Simulation summary

GGA-PBEsol predicts that AuCd2 (space group Immm, orthorhombic) has a lowest Γ-point phonon frequency excluding acoustic modes (imaginary reported as negative) of 90.78 cm⁻¹.
PET-OMat-S (machine-learned potential) predicts that VRuNiSi3 (space group R3m) has a lowest Γ-point phonon frequency excluding acoustic modes (imaginary reported as negative) of 118.0 cm⁻¹.
SOGGA predicts that TaMoNiAl (space group F-43m, cubic) has a lowest Γ-point phonon frequency excluding acoustic modes (imaginary reported as negative) of 167.6 cm⁻¹.
MACE-MPA-0 (machine-learned potential) predicts that Mg2Cd2ZnS5 (space group R3m) has a lowest Γ-point phonon frequency excluding acoustic modes (imaginary reported as negative) of 40.84 cm⁻¹.
PET-OMat-S (machine-learned potential) gives Mg2PdCu3 (space group R-3m, rhombohedral) a lowest Γ-point phonon frequency excluding acoustic modes (imaginary reported as negative) of 75.50 cm⁻¹.
PET-MAD-S 1.6 (machine-learned potential) predicts that Po (polonium) (space group P3_221, trigonal) has a lowest Γ-point phonon frequency excluding acoustic modes (imaginary reported as negative) of 50.58 cm⁻¹.
PET-MAD-S 1.6+D3(BJ) (machine-learned potential) predicts that C20H20S2 (space group P-1) has a lowest Γ-point phonon frequency excluding acoustic modes (imaginary reported as negative) of 40.67 cm⁻¹.
rVV10 gives C2H6Cd (space group P2_1/c, monoclinic) a lowest Γ-point phonon frequency excluding acoustic modes (imaginary reported as negative) of 26.05 cm⁻¹.
r2SCAN meta-GGA gives BaGe4O9 (space group P321) (+0.8% biaxial strain in the (11-20) plane) a lowest Γ-point phonon frequency excluding acoustic modes (imaginary reported as negative) of 50.43 cm⁻¹, an average ε∞ of 3.236 and a static refractive index n(0) averaged over directions of 1.799. As measured, unstrained BaGe4O9 (P321) has a refractive index of 1.783 (at 589 nm, along c, polarizing microscope).
GGA-PBEsol gives Li2PdS2 (space group Cmc2_1, orthorhombic) a lowest Γ-point phonon frequency excluding acoustic modes (imaginary reported as negative) of 42.80 cm⁻¹.
HSE06 hybrid DFT gives Sr2PtGe (space group R3m) a lowest Γ-point phonon frequency excluding acoustic modes (imaginary reported as negative) of 80.77 cm⁻¹.
GGA-PBEsol gives Mg2SnSiN4 (space group I-4) (-2% uniaxial strain along [001]) a lowest Γ-point phonon frequency excluding acoustic modes (imaginary reported as negative) of 226.2 cm⁻¹, an average ε∞ of 5.214, a static refractive index n(0) averaged over directions of 2.283 and a signed birefringence (nε − nω) of 0.093.
HSE12s gives YCuTe2 (space group C2/m, monoclinic) a lowest Γ-point phonon frequency excluding acoustic modes (imaginary reported as negative) of 48.92 cm⁻¹.
MACE-MPA-0 (machine-learned potential) gives SrCd2Bi2 (space group P-3m1, trigonal) a lowest Γ-point phonon frequency excluding acoustic modes (imaginary reported as negative) of 32.57 cm⁻¹.
r²SCAN+D3(BJ) predicts that CO2 (carbon dioxide) (space group Pnma, orthorhombic) (under 3 GPa) has a lowest Γ-point phonon frequency excluding acoustic modes (imaginary reported as negative) of 61.82 cm⁻¹.
MACE-MPA-0 (machine-learned potential) predicts that Sc3CoIn (space group P63/mmc) has a lowest Γ-point phonon frequency excluding acoustic modes (imaginary reported as negative) of -46.07 cm⁻¹.
r2SCAN meta-GGA gives B2 RuGa (+1.5% biaxial strain in (001), no Poisson relaxation) a lowest Γ-point phonon frequency excluding acoustic modes (imaginary reported as negative) of 199.3 cm⁻¹.
PET-OMAD-S (machine-learned potential) gives SiC (silicon carbide) (space group P-3m1, trigonal) a lowest Γ-point phonon frequency excluding acoustic modes (imaginary reported as negative) of 154.2 cm⁻¹.
GGA-PBEsol gives Fe4CoNi15 (space group P4/mmm, tetragonal) a lowest Γ-point phonon frequency excluding acoustic modes (imaginary reported as negative) of 74.63 cm⁻¹.
PET-OMat-S (machine-learned potential) gives In2Au4SbBi (space group Fmmm, orthorhombic) (remark: doubtful: it relaxed to a cell whose proportions differ from the given one's by over 8%) a lowest Γ-point phonon frequency excluding acoustic modes (imaginary reported as negative) of 23.86 cm⁻¹.
MACE-MPA-0 (machine-learned potential) predicts that Zr2NiSbP (space group P63/mmc) has a lowest Γ-point phonon frequency excluding acoustic modes (imaginary reported as negative) of 70.34 cm⁻¹.
SevenNet-0 (machine-learned potential) predicts that CdSn2ZnO4 (space group Cmmm, orthorhombic) has a lowest Γ-point phonon frequency excluding acoustic modes (imaginary reported as negative) of -244.7 cm⁻¹.
GGA-PBEsol predicts that Al3S2 (space group R-3m, rhombohedral) has a lowest Γ-point phonon frequency excluding acoustic modes (imaginary reported as negative) of 96.80 cm⁻¹.
PET-MAD-S 1.6 (machine-learned potential) predicts that Ga4AlN2As3 (space group Imm2) has a lowest Γ-point phonon frequency excluding acoustic modes (imaginary reported as negative) of 67.32 cm⁻¹.
GGA-PBEsol predicts that CaB2Te4 (space group I4/m) has a lowest Γ-point phonon frequency excluding acoustic modes (imaginary reported as negative) of -93.26 cm⁻¹.
PET-OMat-S (machine-learned potential) predicts that Y2ScGaN4 (space group Pmm2) has a lowest Γ-point phonon frequency excluding acoustic modes (imaginary reported as negative) of -185.2 cm⁻¹.
HSE06 hybrid DFT gives Mg4RuCu3 (space group P4/mmm, tetragonal) a lowest Γ-point phonon frequency excluding acoustic modes (imaginary reported as negative) of 63.39 cm⁻¹.
GGA-PBEsol predicts that Sr2RuAgZn6 (space group C2/m, monoclinic) has a lowest Γ-point phonon frequency excluding acoustic modes (imaginary reported as negative) of 23.46 cm⁻¹.
GGA-PBEsol gives CuSnBi (space group P-43m, cubic) a lowest Γ-point phonon frequency excluding acoustic modes (imaginary reported as negative) of 29.50 cm⁻¹.
GGA-PBEsol predicts that Cu8InSn2 (space group C2/m, monoclinic) has a lowest Γ-point phonon frequency excluding acoustic modes (imaginary reported as negative) of 60.57 cm⁻¹.
HSE06+D3(BJ) gives BiTaS4 (space group P2/m, monoclinic) a lowest Γ-point phonon frequency excluding acoustic modes (imaginary reported as negative) of -90.97 cm⁻¹.
rVV10 predicts that C8H8BrNO2 (space group P2_1, monoclinic) (under 4 GPa) (remark: doubtful: the cell isn't fully relaxed) has a lowest Γ-point phonon frequency excluding acoustic modes (imaginary reported as negative) of 42.85 cm⁻¹.